DFT results

Within HISS, HgZn4Se2Te3 [Cm] is found to have a calculated widest gap near the Fermi level of 0.909 eV and a calculated gap between filled and empty levels of 0.909 eV. Within evGW0@r2SCAN, a neutral Si vacancy in Na2MnSiSe4 [P-4] (32-atom cell) is found to have a calculated widest gap near the Fermi level of 1.908 eV. scheelite-type BaWO4 [I4_1/a] was studied in HISS, where its calculated widest gap near the Fermi level equals 7.054 eV and its calculated gap between filled and empty levels equals 7.054 eV. ilmenite ZnSnO3 was studied in r2SCAN0, where its calculated widest gap near the Fermi level equals 4.509 eV and its calculated gap between filled and empty levels equals 4.509 eV. Experiment gives it an optical gap of 3.7 eV (at an unstated temperature, by optical absorption). Within LDA, the neutral calcium self-interstitial (Ca_i) in Ca2TiO4 [Fddd] (28-atom cell) is found to have a calculated widest gap near the Fermi level of 2.894 eV and a calculated gap between filled and empty levels of 0.397 eV. Neutral interstitial krypton (Kr_i) in SrLu2O4 [Cmcm] (28-atom cell) was studied in SCAN0, where its calculated widest gap near the Fermi level equals 4.782 eV and its calculated gap between filled and empty levels equals 4.782 eV. Ba2Bi2S5 [C2/m] was studied in PBEsol, where its calculated widest gap near the Fermi level equals 1.390 eV and its calculated gap between filled and empty levels equals 1.390 eV. CsK3Au2Sb2 [Pm] was studied in vdW-DF3-opt2, where its calculated widest gap near the Fermi level equals 0.834 eV and its calculated gap between filled and empty levels equals 0.834 eV. An indium-on-zinc substitution (In_Zn) in Cu2ZnGeTe4 [I-4] (1 in 4) was studied in HSE06, where its calculated widest gap near the Fermi level equals 0.325 eV and its calculated gap between filled and empty levels equals 0.000 eV. A silver-on-cadmium substitution (Ag_Cd) in Cd2Si2PAs3 [C2] (1 in 8) was studied in LDA, where its calculated widest gap near the Fermi level equals 0.727 eV and its calculated gap between filled and empty levels equals 0.000 eV. Within HSE06+SOC, a neutral vacancy on the fluorine sublattice (V_F) (site 2 of 2) in SnI2O6F2 [P2_1] (44-atom cell) is found to have a calculated widest gap near the Fermi level of 2.136 eV, a calculated gap between filled and empty levels of 1.186 eV, a net spin moment of the cell of 0.996 μB, a largest spin moment on one atom of 0.372 μB and a largest orbital moment on one atom, in size of 0.002 μB. Experimentally, undoped SnI2O6F2 (P21) has a band gap of 4.08 eV. Within rMS-RPBEl, a neutral vacancy on the indium sublattice (V_In) (site 2 of 2) in ordered Sc0.625In0.375N [P2/m] (32-atom cell) is found to have a calculated widest gap near the Fermi level of 1.217 eV and a calculated gap between filled and empty levels of 0.000 eV.